triiron carbide (space group No. 62), biaxially strained by -2.4% in the (001) plane | PW91 | DOS within ~0.4 eV of EF: 1.016 states/eV per atom | near-EF spin polarization: -1.76 % | largest local spin magnetic moment μ_spin: 1.716 μ_B
delta-dinickel silicide, +2% uniaxial deformation along [100] | DFT (PBEsol) | DOS within ~0.4 eV of EF: 0.403 states/eV per atom | strain energy: 2.121 meV/atom | axial stress under uniaxial loading (tensile positive): 2.653 GPa
Ru₂Hg₂O₇ (space group No. 227) | PW91 | DOS within ~0.4 eV of EF: 0.679 states/eV per atom
Sc3Fe2Si3 (space group Cmcm) | DFT-LDA | DOS within ~0.4 eV of EF: 0.642 states/eV per atom
TaNbN₂ (space group No. 5) | DFT-LDA | DOS within ~0.4 eV of EF: 0.097 states/eV per atom
Ni₂AsSb (space group No. 8) | DFT (PBEsol) | DOS within ~0.4 eV of EF: 0.505 states/eV per atom
FePt₃ (space group No. 123), biaxially strained by +2.25% in the (001) plane | DFT (PBEsol) | DOS within ~0.4 eV of EF: 0.929 states/eV per atom | largest local spin magnetic moment μ_spin: 3.218 μ_B | strain energy: 11.72 meV/atom | average in-plane stress (tensile positive): 5.546 GPa; vs expt.: FePt3 (Pm-3m): ordered moment 3.3 μB (for Fe, in the phase with alternating ferromagnetic (110) sheets, on a bulk sample)
Zr₂S₃Te (space group No. 31), biaxially strained by -2% in the (010) plane | SCAN (remark: doubtful) | DOS within ~0.4 eV of EF: 0.310 states/eV per atom
GaB₅N₅Sb (space group No. 156) | DFT-LDA | DOS within ~0.4 eV of EF: 0.265 states/eV per atom
MnSnN₂ (space group No. 12), biaxially strained by +2.4% in the (010) plane | DFT (PBE) | DOS within ~0.4 eV of EF: 0.089 states/eV per atom | largest local spin magnetic moment μ_spin: 4.307 μ_B | strain energy: 13.13 meV/atom | average in-plane stress (tensile positive): 7.379 GPa
dicopper tin trisulfide (space group No. 8), +1% uniaxial deformation along [100] | DFT-LDA | DOS within ~0.4 eV of EF: 0.359 states/eV per atom
LiVI₄, 2D form | AM05 (remark: not the ground state; doubtful) | DOS within ~0.4 eV of EF: 0.603 states/eV per atom
elemental iron (space group No. 139) | LDA (VWN) | DOS within ~0.4 eV of EF: 1.390 states/eV per atom | largest local spin magnetic moment μ_spin: 1.429 μ_B; vs expt.: Fe (γ (fcc), Fm-3m): ordered moment 0.7 μB (for Fe, approximate, metastable γ-Fe at low temperature)
Zr₂MoSnTe₈ (space group No. 10) | DFT (PBE) | DOS within ~0.4 eV of EF: 0.537 states/eV per atom | near-EF spin polarization: 18.32 % | largest local spin magnetic moment μ_spin: 1.103 μ_B
NbWV2O8 (space group Imm2) | DFT (PBEsol) | DOS within ~0.4 eV of EF: 0.495 states/eV per atom | near-EF spin polarization: 26.40 %
In₂GaBi₃ (space group No. 21), biaxially strained by +0.8% in the (100) plane | PBE+D3(BJ) | DOS within ~0.4 eV of EF: 0.363 states/eV per atom
Sn6SiC5 (space group Cm) | DFT (PBEsol) | DOS within ~0.4 eV of EF: 0.258 states/eV per atom
CsCl-type MnZn, biaxially strained by -1.6% in the (001) plane | PW91 | DOS within ~0.4 eV of EF: 0.621 states/eV per atom | largest local spin magnetic moment μ_spin: 3.354 μ_B; vs expt.: unstrained Mn0.50Zn0.50 (alloy, β1, CsCl type, Pm-3m): ordered moment 3.4 μB (for Mn, canted, total Mn moment, neutron diffraction)
ZrWAs₂O₂ (space group No. 8), in the ZrWP₂O₂ lattice | DFT (PBE) | DOS within ~0.4 eV of EF: 0.376 states/eV per atom
TiTaAl₄ (space group No. 74) | DFT (PBEsol) | DOS within ~0.4 eV of EF: 0.467 states/eV per atom
Cu3Fe3SSe5 (space group P3m1) | rev-vdW-DF2 | DOS within ~0.4 eV of EF: 0.737 states/eV per atom | near-EF spin polarization: -22.71 % | largest local spin magnetic moment μ_spin: 3.005 μ_B
TiSn₃S₄Se₄ (space group No. 12), biaxially strained by +3% in the (010) plane | DFT (PBEsol) | DOS within ~0.4 eV of EF: 0.316 states/eV per atom | strain energy: 8.951 meV/atom | average in-plane stress (tensile positive): 1.936 GPa
Nb₃TiO₈ (space group No. 12), (001) biaxial strain, ε∥ = -4.5%, ε⊥ = 0 | DFT (PBE) | DOS within ~0.4 eV of EF: 0.439 states/eV per atom | strain energy: 71.22 meV/atom | average in-plane stress (tensile positive): -20.72 GPa
Al₃O₄ (space group No. 74) | RPBE | DOS within ~0.4 eV of EF: 0.175 states/eV per atom
C14 TiCr₂ | DFT (PBE) | DOS within ~0.4 eV of EF: 0.780 states/eV per atom
LaFe₃Si₂ (space group No. 191), (0001) biaxial strain, ε∥ = +2.4%, ε⊥ = 0 | DFT (PBE) | DOS within ~0.4 eV of EF: 0.977 states/eV per atom | largest local spin magnetic moment μ_spin: 1.729 μ_B | average in-plane stress (tensile positive): 5.963 GPa
Fe3TlTe3 (space group P63/m), +1.6% uniaxial strain along [0001] | DFT-LDA | DOS within ~0.4 eV of EF: 0.705 states/eV per atom | near-EF spin polarization: 38.22 % | largest local spin magnetic moment μ_spin: 2.026 μ_B
HfTi₅N₆ (space group No. 12) | DFT (PBEsol) | DOS within ~0.4 eV of EF: 0.397 states/eV per atom
Zr₆TiN₇ (space group No. 166) | DFT (PBE) | DOS within ~0.4 eV of EF: 0.332 states/eV per atom
Pt3NiSi4 (space group Pmc21), -0.75% biaxial strain in the (001) plane | r²SCAN+rVV10 | DOS within ~0.4 eV of EF: 0.251 states/eV per atom
SnPbSi (space group P3m1), on the lattice of SnGeSi | DFT (PBEsol) | DOS within ~0.4 eV of EF: 0.164 states/eV per atom
SnFe₃Ge₂ (space group No. 187), spins antiparallel between neighbouring (0001) planes | DFT-LDA | DOS within ~0.4 eV of EF: 0.765 states/eV per atom | largest local spin magnetic moment μ_spin: 1.782 μ_B